Benchmark for Zr3Al2 (P42/mnm)

Formation energy: calculated: a learned potential, on a structure that the potential relaxed and DFT didn't, by a learned potential, on a structure that it relaxed and DFT didn't -0.43 eV/atom | lab: -245 kJ/mol, or -0.5079 eV/atom (formation enthalpy, tetragonal Al2Zr3 type (tP20), 298 K, solution calorimetry in liquid Al)